First-principles data

- monoclinic Mg<sub>2</sub>CrTaN<sub>4</sub> (No. 10): revM11 calculated band gap E<sub>g</sub> 6.50 eV
- O3-NaScO<sub>2</sub>: r²SCAN calculated minimum direct band gap 5.217 eV
- cubic Hf3N4 (I-43d), +1.5% biaxial strain in the (110) plane: rMS-RPBEl volume per atom 10.9 A^3/atom [expt.: unstrained Hf3N4 (I-43d): volume 10.75 Å³/atom (diffraction)]
- C24H20Si (P-421c), -0.5% biaxial strain in the (110) plane: r²SCAN+D3(BJ) orientationally averaged effective hole mass (harmonic average) 2.646 m₀, E<sub>strained</sub> − E<sub>unstrained</sub> 0.019 meV per atom, direction-averaged in-plane stress σ<sub>ip</sub> (positive for tension) -0.066 GPa